## K₂RuCl₆ (potassium hexachlororuthenate(IV)) (space group No. 225)
PBE results
largest local moment: 1.26 μB
μ_0M_s: 0.09 T
magnitude of the spin polarization at the Fermi level: 100 %
energy advantage of parallel spin alignment over the best alternative arrangement: 17 meV per magnetic atom

## OsMnP (space group No. 174)
r2SCAN results
largest local moment: 3.61 μB
μ_0M_s: 0.00 T
magnitude of the spin polarization at the Fermi level: 0.0 %
energy advantage of parallel spin alignment over the best alternative arrangement: -28 meV per magnetic atom

## MnLiAs (space group No. 129)
PBE results
largest local moment: 3.54 μB
μ_0M_s: 0.00 T
energy advantage of parallel spin alignment over the best alternative arrangement: -468 meV per magnetic atom
experiment: ordered moment = 3.72 μB (tetragonal, antiferromagnetic, for Mn, 1.6 K, neutron powder diffraction)

## CoLi₂O₂ (space group No. 115)
r2SCAN results
largest local moment: 2.32 μB
μ_0M_s: 0.00 T
energy advantage of parallel spin alignment over the best alternative arrangement: -92 meV per magnetic atom

## CoAsO₄ (space group No. 82)
r2SCAN+U results
largest local moment: 2.89 μB
μ_0M_s: 0.00 T
energy advantage of parallel spin alignment over the best alternative arrangement: -10 meV per magnetic atom

## MnLa₂LiO₆ (space group No. 225)
r2SCAN+U results
remark: the magnetic order is undecided
largest local moment: 2.50 μB
μ_0M_s: 0.21 T
magnitude of the spin polarization at the Fermi level: 99 %
energy advantage of parallel spin alignment over the best alternative arrangement: 1 meV per magnetic atom

## CrAuS₂ (space group No. 194)
r2SCAN results
largest local moment: 2.74 μB
μ_0M_s: 0.00 T
energy advantage of parallel spin alignment over the best alternative arrangement: -7.7 meV per magnetic atom

## MnTiF₆ (manganese hexafluorotitanate) (space group No. 148)
PBE results
largest local moment: 4.16 μB
μ_0M_s: 0.00 T
energy advantage of parallel spin alignment over the best alternative arrangement: -6 meV per magnetic atom